compound, symmetry, theory, volume [Å^3/atom], experiment
Y3Re2O10, C2/m, r²SCAN, 12, -
HfTa2Si, Cmcm, r²SCAN, 18, -
Pd3Sn2As, Cmc2_1, r²SCAN, 19, -
Nb4GeC2N, P-6m2, r²SCAN, 13, -
K2BaCdBi2, Pmc2_1, r2SCAN+rVV10, 37, -
Sc4Co7Si6, Im-3m, r²SCAN, 13, -
Na3Tl3VBr8, R-3m, r2SCAN+U+rVV10, 31, -
Eu2CdTl, Fm-3m, r²SCAN, 30, -
Hf3ZrIn2C2, P3m1, r²SCAN, 18, -
Ho2RhSi3, P63/mmc, r²SCAN, 19, Ho2RhSi3 (P-62c): volume = 18.41 Å³/atom (diffraction)
Tl3Pu2TiTe6, C2/m, r2SCAN+rVV10, 33, -
NbAsTe, Immm, r²SCAN, 21, -
RbIn(PO4)(OH), P4_32_12, r²SCAN, 14, volume = 13.72 Å³/atom (diffraction)
TaMoCN, Imm2, r²SCAN, 11, -
LaNiRh2Ga4, R-3m, r²SCAN, 17, -
HfCuB, Cmcm, r²SCAN, 12, -